Calculated properties

| compound | space group | theory | result | observed |
|---|---|---|---|---|
| rock-salt YbP | - | PBE0 | spin moment of Yb 1.00 μB | ordered moment = 0.79 μB (for Yb) |
| zircon-type VYbO4 | - | vdW-DF2 | spin moment of Yb 0.85 μB | - |
| Ba2YbTaO6 | Fm-3m | HSE06+D3 | spin moment of Yb 0.98 μB | - |
| CdYb2S4 thiospinel | - | AM05 | spin moment of Yb 0.41 μB | - |
| Yb2Ti2O7 | Fd-3m | LDA | spin moment of Yb 0.77 μB | ordered moment = 0.95 μB (for Yb, at 0.06 K, by neutron diffraction, on a powder) |
| lithium ytterbium tungsten oxide LiYbW2O8 | P2/c | HSE06 | spin moment of Yb 0.98 μB | - |
| orthoferrite FeYbO3 | Pnma | B3LYP | spin moment of Yb 0.98 μB; spin moment of Fe 3.92 μB | - |
| K6Yb3P5S20 | C2/c | revPBE | spin moment of Yb 0.56 μB | - |
| sodium ytterbium sulfide NaYbS2 | R-3m | RPBE | spin moment of Yb 0.53 μB | - |
| YbPO4 | I41/amd | optB88-vdW | spin moment of Yb 0.81 μB | - |
| YbKSiS4 | P21 | rVV10 | spin moment of Yb 0.59 μB | - |
| alpha-W2YbKO8 | - | vdW-DF-cx | spin moment of Yb 0.83 μB | - |
| Yb-211 (CuYb2BaO5) | - | BLYP | spin moment of Yb 0.70 μB; spin moment of Cu 0.28 μB | - |
| ytterbium silver germanide YbAgGe | P-62m | HSE06+D3 | spin moment of Yb 0.00 μB | ordered moment = 1.62 μB (for Yb, neutron diffraction) |
| ytterbium iron oxide YbFe2O4 | R-3m | vdW-DF-cx | spin moment of Yb 0.47 μB; spin moment of Fe 3.29 μB; spin moment of O 0.17 μB | - |
| YbNaP2S6 | P-1 | PBE | spin moment of Yb 0.53 μB | - |